Computed values

Task: estimate the PET-OMat-S (machine-learned potential) result for rhombohedral silver chromium disulfide (R3m, No. 160) (uniaxial strain ε = -1% along [0001]).
Answer: volume 18.5 Å³ per atom
In the lab, unstrained AgCrS2 (R3m) shows a volume of 18.11 Å³/atom (diffraction).

Task: estimate the DFT-LDA result for tetragonal Ba2ScGaO4F2 (I4/mmm, No. 139) (biaxial ε∥ = +0.5%, (110) plane).
Answer: lattice constant a 5.640 Å, lattice constant c 8.259 Å, density 6.211 g/cm³, mean distance to the nearest neighbour 2.147 Å, shortest distance from F to its first shell of neighbours 2.055 Å and longest distance from F to its first shell of neighbours 2.075 Å

Q: What does GGA-PBEsol give for a nanosheet of Sn3S4Se2 (remark: doubtful)?
A: The mean electron mass is 0.34 electron masses.

Q: What does GGA-PBEsol give for a sheet of Sb2SeTe2 (-3% biaxial strain in its plane) (remark: doubtful)?
A: The ionization potential is 5.10 eV.